Within MACE-MPA-0 (machine-learned potential), B3AlN2P2 [P3m1, trigonal] is found to have a volume of 10 Å3/atom.
Within r2SCAN+rVV10, ScGeBi3Se7 [P3m1, trigonal] is found to have a CBM effective mass of 0.20 m_0.
Within MACE-MPA-0 (machine-learned potential), LaScNiO4 [I4mm] is found to have a volume of 12 Å3/atom.
Within PBE0, BiCrO3 [R32, rhombohedral] is found to have a maximum local spin moment of 2.482 Bohr magnetons. Experiment gives BiCrO3 (C2/c) an ordered moment of 2.55 μB (for Cr, by neutron diffraction).
Within GGA-PBEsol, WC-type WN (constrained to the WC lattice) is found to have a wavenumber of the lowest-lying optical phonon at the Brillouin zone centre (negative if imaginary) of 456.7 cm-1.
rhombohedral AlF3 (+2.25% shear, axes [1-100] and [11-20]) was studied in GGA-PBEsol, where its wavenumber of the lowest-lying optical phonon at the Brillouin zone centre (negative if imaginary) equals 94.67 cm-1, its ε_∞ (isotropic average) equals 1.980 and its polarization-averaged long-wavelength refractive index equals 1.407. As measured, unstrained AlF3 (R-3c) has a refractive index of 1.376.
Within GGA-PBE, TaAl [P-6m2] is found to have a theoretical density of 9.993 g/cm³, an average nearest-neighbour interatomic distance of 2.869 Å, an a-axis lattice constant of 2.936 Å, a cell parameter along the c axis of 4.629 Å and a mean bond length between the Ta site and its 12 nearest neighbours of 2.902 Å.
Within PET-OMat-S (machine-learned potential), NaAlSi [P4/nmm, tetragonal] (biaxially strained by +0.75% in the (001) plane) (remark: without LO-TO splitting) is found to have a highest optical phonon frequency at Γ of 372 cm-1.
Within rVV10, SnReTe4 [P-6m2] (at 3 GPa) is found to have a calculated energy gap of 0.0 eV.
MgZn3SnO6 [R3m] (-0.5% uniaxial strain along [1-100]) was studied in SevenNet-l3i5 (machine-learned potential), where its E(ε) − E(0) equals 0.112 meV/atom and its uniaxial stress σ (positive in tension) equals -0.581 GPa.
Within GGA-PBE, Cd2SnMgS4 [Pmm2] is found to have a CBM effective mass of 0.39 m_0.
TiSe2O6 [P21/c, monoclinic] was studied in GGA-PBE, where its volume equals 15 Å3/atom. Experimentally, TiSe2O6 (P21/c) has a volume of 13.75 Å³/atom (diffraction).